DFT results

| formula | symmetry | case | method | remark | result | measured |
|---|---|---|---|---|---|---|
| InGaPSb | No. 156 | - | PBEsol | - | theoretical density 5.228 g/cm^3; nearest-neighbor distance averaged over all atoms 2.479 Å; a-axis lattice constant 4.219 Å; unit-cell parameter c 6.951 Å; P-site bond length averaged over the 4 nearest neighbours 2.520 Å | - |
| ZnSiP2 | Pna21 | +1.5% uniaxial strain along [100] | HSE06 | - | lowest photon energy hν with α ≥ 10 μm⁻¹ 3.426 eV; reflectance (589 nm) 26.56 %; real part of the complex refractive index at 589 nm 3.127; k (589 nm) 0.000; real part of the complex refractive index at 193 nm 2.244; k (193 nm) 2.678 | unstrained ZnSiP2 (I-42d): refractive index 3.31 (at 600 nm, in the basal plane, 300 K) |
| BaNi3Si | P4/nmm | - | SevenNet-0 (machine-learned potential) | without LO-TO splitting | top zone-centre optical mode 366 1/cm | - |
| ScFe2Ga4 | No. 139 | at 8 GPa | LDA | - | N(E) within ~0.2 eV of EF 0.615 states/eV per atom; spin polarisation in the vicinity of the Fermi level -4.85 %; largest atomic spin magnetic moment 1.571 Bohr magnetons | - |
| K2TiN2 | P-3m1 | - | r2SCAN | - | theoretical density 2.768 g/cm^3; nearest-neighbor distance averaged over all atoms 2.309 Å; a-axis lattice constant 3.175 Å; unit-cell parameter c 10.59 Å; K-site bond length averaged over the 3 nearest neighbours 2.597 Å | - |
| NaBaCdSb | No. 216 | - | PBEsol | doubtful | orientationally averaged electronic relative permittivity εr,∞ 29.82; long-wavelength refractive index n∞ averaged over polarisation directions 5.460 | - |
| K2BaMnV2O8 | No. 164 | +1% biaxial strain in the (11-20) plane | r2SCAN | - | volume per atom 15.0 Å³/atom | unstrained K2BaMnV2O8 (P-3m1): volume 15.02 Å³/atom (293 K, diffraction) |
| PbZn2O3 | No. 71 | - | vdW-DF-cx | - | Debye characteristic temperature from elastic data 367.5 K | - |
| Cs2PbTe2 | Ibam | - | PBEsol | - | formation energy -0.77 eV atom⁻¹ | - |
| LaInCuTeSe2 | No. 6 | - | PBEsol | - | volume per atom 27.4 Å³/atom | - |
| L12 uranium trialuminide | - | +0.75% uniaxial strain along [001] | PBEsol+SOC | not the ground state | magnetization M 0.44 μB per atom | - |
| calcium disilicide | No. 212 | - | PBEsol | - | lowest q = 0 optical phonon frequency ν_opt (minus sign if imaginary) 60.80 1/cm | - |
| Cd2ZnTe3 | No. 71 | - | SevenNet-0 (machine-learned potential) | - | volume per atom 27.3 Å³/atom | - |
| manganese aluminum boride MAB phase | - | +1.2% biaxial strain in the (001) plane | r2SCAN | - | magnetization M 0.20 μB per atom | - |
| AgAlGeO4 | No. 82 | I-4 order with 100% unlike pairs | r2SCAN | - | volume per atom 14.3 Å³/atom | - |
| Lu3ZrRu4 | C2/m | - | MACE-MPA-0 (machine-learned potential) | - | Voigt–Reuss–Hill shear modulus 51.57 GPa; isotropic Young's modulus in the Voigt–Reuss–Hill (VRH) scheme 137.1 GPa; ν_VRH 0.329; aggregate compressional wave velocity VP 4.180 km/s; aggregate shear-wave velocity VS 2.108 km/s; Debye characteristic temperature from elastic data 267.3 K | - |
| SnV2S5Te | No. 156 | on the lattice of SnMo2S5Te | rev-vdW-DF2 | - | magnetization M 0.16 μB per atom | - |
| Y5AuIn4 | No. 123 | - | OFR2 | doubtful: it includes the strain energy of another functional's geometry | formation energy -0.63 eV atom⁻¹ | - |
| MnPd8 | No. 139 | -1.5% biaxial strain in the (110) plane, other dimensions held | HSE12 | - | calculated energy gap 0.00 eV | - |
| Hf11Ru | Immm | -3.6% biaxial strain in the (010) plane | rMS-RPBEl | - | N(E) within ~0.4 eV of EF 1.070 states/eV per atom | - |
| Li2AlGaSe4 | No. 82 | - | PBEsol+SOC | - | electron band mass 0.25 m0 | - |
| Zr4AgIn3 | No. 123 | - | r²SCAN+SOC | - | formation energy -0.34 eV atom⁻¹ | - |
| TiAl2 | No. 65 | +4.5% shear strain between [001] and [010] | HSE06 | - | calculated energy gap 0.00 eV | - |
| Ti2NbMn3 | No. 123 | -0.75% uniaxial strain along [001] | r2SCAN | - | mean strain normal to the load axis 0.180 % | - |